formula, symmetry, system, theory, remark, calculated E_gap [eV], experimental value
cubic Sr3Tb2Si3O12, No. 230, -, HSE06, 4f levels left out, 5.05, -
monoclinic Bi2AuS2Cl3, No. 12, -, HSE06, -, 1.86, -
PrMg5Pt2, Immm, -, r²SCAN, 4f levels left out, 0.00, -
Tl2CdBrCl3, Ama2, -, PBE, -, 3.29, -
tetragonal Li2Zn3O4, No. 115, -, PBEsol, -, 1.17, -
LiCu3S2, C2/m, -, r²SCAN+rVV10, -, 0.62, -
O3-KCrS2, -, -, HSE06, -, 2.47, -
alpha-PdBi2, C2/m, -, r²SCAN, -, 0.00, "band gap = 0 eV (a metal, no gap)"
monoclinic Li2Mn3Fe2O10, No. 8, -, r²SCAN+U, -, 1.32, -
NaYMgSe3, R3m, -, HSE06, -, 2.91, -
wurtzite MgTe, -, start: r²SCAN, GW (G0W0@r²SCAN), -, 4.14, "band gap = 3.49 eV (β, wurtzite, direct)"
trigonal Ba2Fe5O8(BO3), No. 143, -, r²SCAN, -, 1.12, -
cubic Cs2AgSnBr6, No. 225, -, r²SCAN+rVV10, -, 0.00, -
cubic Co9P4, No. 221, -, r²SCAN, -, 0.00, -
orthorhombic ZrTi2Al, No. 63, -, PBE, -, 0.00, -
cubic TiCoBi, No. 216, -, HSE06, -, 1.16, -
orthorhombic PbSnBr4, No. 31, -, optB86b-vdW, -, 2.67, -
trigonal K2HfF6, No. 164, -, HSE06, -, 9.52, -
CsMnFeS3, C2221, -, HSE06, -, 1.81, -
monoclinic PmLuO3, No. 8, permittivity: PBEsol, an optimally tuned hybrid with PBEsol's permittivity, 4f levels left out, 5.81, -
tetragonal Ba(OH)Cl·2H2O, No. 129, -, r²SCAN+rVV10, -, 4.90, -
rhombohedral K2MnVCl6, No. 148, -, r²SCAN+U, -, 2.61, -
orthorhombic K3AuO2, No. 72, -, r²SCAN+rVV10, -, 2.53, -
tetragonal Al4CO4, No. 82, -, HSE06, -, 4.53, -
triclinic NaCo2O4, No. 2, -, r²SCAN+U, -, 1.55, -
CaLu2Hf4N4S6, Pm, no spin, HSE06, -, 1.41, -
Lu4V3MoO14, R-3m, -, r²SCAN+U, -, 0.38, -
monoclinic Ca4FeO5, No. 8, -, r²SCAN+U, -, 2.53, -
orthorhombic UFe2SiC, No. 63, -, PBE, -, 0.00, -
trigonal KCu3S2, No. 164, -, HSE06, -, 2.23, "KCu3S2 (C2/m): band gap = 1.46 eV (powder, UV-vis absorption)"
chalcopyrite AgAlS2, No. 122, -, HSE06, -, 3.19, band gap = 3.13 eV (chalcopyrite)
hexagonal NaBaPdH3, No. 194, -, r²SCANh, -, 2.43, -